compound, symmetry, case, measured, functional, remark, result
HgBeTe2, I-42d, -, -, r²SCAN+rVV10, -, calculated density 6.92 g/cm³; decomposition energy ΔEd (compound minus competing phases) 38 meV/atom; cohesive energy of the solid 2.68 eV per atom
VNi4Pt6Au3, P4/mmm, -, -, r2SCAN, -, average volume per atom 14.3 Å³/atom
RbNaHo2O4, P-6m2, -, -, PBEsol, -, formation energy from the elements -2.77 eV per atom
Y2RhCuAs2 (120) surface, Pmmn, -, -, r2SCAN, -, WF 3.69 eV
NiP, Pbca, compare: mixture, -, LDA against the same mixture relaxed again, -, formation energy with respect to competing phases (LDA) 19 meV/atom
MgWN2, P63/mmc, -, -, r²SCAN+rVV10, -, calculated density 10.19 g/cm³; decomposition energy ΔEd (compound minus competing phases) -225 meV/atom; cohesive energy of the solid 6.09 eV per atom
La7PmBi7IO32, P1, -, -, PBEsol, -, average volume per atom 14.6 Å³/atom
AgAl(CO3)(OH)2, Imma, -, -, r2SCAN, -, computed Eg 3.07 eV
Mg8MoCd8Sn15As32, P-4, -, -, r²SCAN+rVV10, the magnetic order is undecided, magnetization M 0.03 μ_B/atom
Co2HfGe, Fm-3m, compare: mixture, -, LDA against the same mixture relaxed again, -, formation energy with respect to competing phases (LDA) 78 meV/atom
TaW3B4 (111) surface, Pmm2, slab: large, -, r2SCAN, -, H2O adsorption energy (r2SCAN) -0.98 eV; NH3 adsorption energy (r2SCAN) -1.40 eV; r2SCAN adsorption energy difference (H2O minus NH3) 0.41 eV
CaSiO3-walstromite, -, -, volume 12.18 Å³/atom (diffraction), r2SCAN, -, average volume per atom 12.5 Å³/atom